Simulation summary

1. hexagonal Cs-Na-Bi compound Cs2NaBi3 [P6_3/mmc, no. 194]: r2SCAN+rVV10 volume 39.0 Å³/atom
2. trigonal vanadium rhenium chloride VReCl6 [P31m, no. 157]: r2SCAN+U volume 26.2 Å³/atom
3. monoclinic thallium hafnium tin selenide Tl2HfSnSe4 [C2/c, no. 15]: r2SCAN+rVV10 magnetic moment 0.00 μB/atom
4. trigonal barium lead mercury fluoride BaPbHgF6 [P3m1, no. 156]: DD-r2SCANH with spin-orbit coupling calculated band gap 5.36 eV
5. tetragonal ZrCuSiP [P4/nmm, no. 129]: r2SCAN meta-GGA magnetic moment 0.00 μB/atom
6. rhombohedral scandium aluminum chromium oxide Sc2AlCrO6 [R3, no. 146]: r2SCAN+U calculated least direct gap 3.60 eV
7. monoclinic rubidium gold iodide RbAuI3 [C2/m, no. 12]: r2SCAN meta-GGA formation energy -0.79 eV/atom
8. orthorhombic rubidium potassium gold arsenide RbKAuAs [Pbcm, no. 57]: r2SCAN+rVV10 magnetic moment 0.00 μB/atom
9. trigonal lithium scandium oxide Li3ScO3 [P-31m, no. 162]: r2SCAN meta-GGA magnetic moment 0.00 μB/atom
10. Cu2ThSe4 [Cccm]: r2SCAN+rVV10 density 7.10 g/cm³, energy above competing phases 125 meV/atom, cohesive energy 4.50 eV/atom, states at Fermi level 0.48 per eV per atom
11. CaCu3Ge4O12 [Im-3]: r2SCAN meta-GGA density 6.30 g/cm³, energy above competing phases 45 meV/atom, cohesive energy 4.81 eV/atom
12. monoclinic rubidium vanadium oxide RbV2O5 [Cc, no. 9]: r2SCAN+U density 3.34 g/cm³
13. orthorhombic Nb(BF4)F4 [Fmm2, no. 42]: r2SCAN meta-GGA volume 14.5 Å³/atom
14. double perovskite cesium silver indium bromide: G0W0 with the Wannier-Mott model (from r2SCAN) energy of the lowest direct exciton by G0W0 and the Bethe-Salpeter equation 1.66 eV
15. LaNiF7 [P21]: r2SCAN meta-GGA formation energy -2.93 eV/atom
16. hexagonal iridium copper hydride IrCu3H6 [P6_322, no. 182]: HSE06 hybrid DFT calculated least direct gap 2.85 eV
17. rhombohedral zinc iron ruthenium oxide ZnFe2RuO6 [R3, no. 146]: r2SCAN meta-GGA (remark: the magnetic order is undecided) magnetic moment 0.20 μB/atom
18. YHCl2 [P63/mmc]: rev-vdW-DF2 exfoliation energy 13.1 meV/Å²
19. tetragonal BeSiP2 [I-42d, no. 122]: r2SCAN meta-GGA formation energy -0.45 eV/atom
20. trigonal sodium palladium carbide Na2PdC2 [P-3m1, no. 164]: r2SCAN meta-GGA density 3.29 g/cm³, energy above competing phases 16 meV/atom
21. tetragonal ordered Hf0.75Ti0.25O2 [I-42m, no. 121]: r2SCANh calculated least direct gap 5.02 eV, density 9.09 g/cm³, energy above competing phases 36 meV/atom
22. rhombohedral ordered Rb0.5K1.5S [R3m, no. 160]: r2SCAN meta-GGA density 2.09 g/cm³, energy above competing phases 12 meV/atom
23. CuIrS3 [Pmma]: r2SCAN meta-GGA formation energy -0.38 eV/atom
24. orthorhombic Ta-W-Al compound Ta2W8Al5 [Cmmm, no. 65]: DFT (PBE) formation energy -0.08 eV/atom
25. tetragonal rubidium copper tungsten sulfide RbCuWS4 [I-4, no. 82]: r2SCAN meta-GGA density 4.19 g/cm³, energy above competing phases -18 meV/atom, cohesive energy 4.37 eV/atom
26. NaCrF4 [P21/c]: r2SCAN+U largest atomic moment 2.36 μB, magnetisation 0.00 T, lead of parallel spins over the best other order -4 meV per magnetic atom
27. triclinic calcium titanium nitride Ca4TiN4 [P-1, no. 2]: HSE06 hybrid DFT calculated least direct gap 2.62 eV
28. tetragonal Ti-V-Ir-Zn compound TiVIr3Zn [P4/nmm, no. 129]: r2SCAN meta-GGA formation energy -0.69 eV/atom
29. rhombohedral zirconium carbosulfide (Zr2CS) [R-3m, no. 166]: r2SCAN meta-GGA calculated band gap 0.00 eV [observed: Zr2CS (211 MAX phase, hexagonal, P63/mmc): band gap = 0 eV (metallic, no gap)]
30. orthorhombic BiSbS3 [Pnma, no. 62]: r2SCAN+D3 magnetic moment 0.00 μB/atom
31. TlTaB2O6 [Cc]: r2SCAN meta-GGA volume 13.7 Å³/atom
32. CaHf3Se6Cl2 [R-3m]: r2SCAN meta-GGA density 5.70 g/cm³, energy above competing phases 22 meV/atom, cohesive energy 5.07 eV/atom